YHfFe<sub>4</sub> [F-43m, #216] by GGA-PBEsol → unit-cell parameter a 7.027 Å
Sc<sub>2</sub>InAlO<sub>6</sub> [R3, #146], neutral In monovacancy (V<sub>In</sub>), 40-atom supercell by GGA-PBEsol → calculated widest gap in the density of states around E<sub>F</sub> 3.653 eV, calculated HOMO-LUMO energy gap ΔE<sub>HL</sub> 0.244 eV
Sc<sub>2</sub>Ni<sub>2</sub>Sn [P4/mbm, #127] by r²SCAN → N(E) within ~0.4 eV of E<sub>F</sub> 0.602 states/eV per atom
CsSbP<sub>2</sub>O<sub>8</sub> [P-3, #147], neutral P monovacancy (V<sub>P</sub>), 36-atom supercell, elemental reference states by GGA-PBEsol → defect formation energy 11.04 eV
Bi<sub>2</sub>Sb<sub>2</sub>SeTe<sub>5</sub>, 2D slab by LDA → conduction band minimum below the vacuum level 4.81 eV
willemite-II Si<sub>3</sub>N<sub>4</sub>, Al atom occupying a Si lattice site (Al<sub>Si</sub>), 1 out of 12 by rSCAN → total spin magnetic moment of the cell 1 μB, maximum local spin moment 0.071 μB
InAl2PAs2 [Imm2], neutral Al vacancy (next to 2 As and 2 P), 30-atom cell, from the pure elements by SevenNet-0 (machine-learned potential) → defect formation energy 2.81 eV
RuAl2B6 [R-3m], neutral B vacancy, 36-atom cell, from the pure elements by GGA-PBE → defect formation energy -0.02 eV
Th [Fm-3m, #225] by r²SCAN → V/N 32.4 Å^3/atom [observed: volume = 32.86 Å³/atom (diffraction)]
Ga<sub>3</sub>Ge<sub>2</sub>(10-11) surface [R-3m, #166], film thickness 7.9 Å by GGA-PBE → mean nearest-neighbor separation 2.744 Å, z<sub>max</sub> − z<sub>min</sub> of the slab's atomic positions 6.738 Å, minimum nearest-neighbour distance 2.701 Å
Ag<sub>2</sub>CuAl<sub>3</sub> [P3m1, #156], neutral H in an interstitial position (H<sub>i</sub>), 24-atom supercell, elemental reference states by GGA-PBE → defect formation energy 0.83 eV
ordered W<sub>0.5</sub>Mo<sub>0.5</sub>Se<sub>2</sub>, 2D slab by GGA-PBEsol → VBM depth below vacuum 5.25 eV
V4GaS8 [F-43m], (001) surface, 9.7 Å film by SevenNet-l3i5 (machine-learned potential) → E<sub>surf</sub> 0.28 J/m2
Bi<sub>2</sub>Sb<sub>4</sub>Te<sub>9</sub> [C2/m, #12], 2D slab, layer count 2 by PET-OMat-S+D3(BJ) (machine-learned potential) → cleavage energy E<sub>cl</sub> 0.39 J/m2
CsAlO<sub>2</sub> [I4<sub>1</sub>/amd, #141], Si atom occupying an Al lattice site (Si<sub>Al</sub>), -1% (001) epitaxial strain, dopant fraction 1/8 by PET-OMat-S (machine-learned potential) → ΔE<sub>sub</sub> 0.81 eV
ilmenite-type CoTiO<sub>3</sub>(0001) surface, film thickness 9.2 Å by GGA-PBEsol → N(E) within ~0.2 eV of E<sub>F</sub> 0.711 states/eV per atom, near-E<sub>F</sub> spin polarization -100 %, maximum local spin moment 2.410 μB